{"compound": "Li3Mg2ZnN3", "space_group": "I-4m2, no. 119", "method": "DFT-HSE06", "computed energy band gap [eV]": 3.04}
{"compound": "LaMnGe3", "space_group": "Pm-3m, no. 221", "method": "DFT-PBE", "computed energy band gap [eV]": 0.00}
{"compound": "BaHgSnS4", "space_group": "Ama2, no. 40", "method": "DFT-PBE", "computed energy band gap [eV]": 1.83, "expt.": "band gap = 2.77 eV (powder)"}
{"compound": "ZnTaO3F", "space_group": "Pc, no. 7", "method": "DFT-HSE06", "computed energy band gap [eV]": 5.57}
{"compound": "K3SbS4", "space_group": "Cmc21", "method": "DFT-HSE06", "computed energy band gap [eV]": 3.40}
{"compound": "Fe7CoN", "space_group": "I-4m2, no. 119", "method": "DFT-r2SCAN", "computed energy band gap [eV]": 0.00}
{"compound": "Li2SnBr6", "space_group": "R-3", "method": "r²SCAN+rVV10", "computed energy band gap [eV]": 2.47}
{"compound": "Cu2MgS2", "space_group": "P-3m1, no. 164", "method": "DFT-HSE06", "computed energy band gap [eV]": 2.06}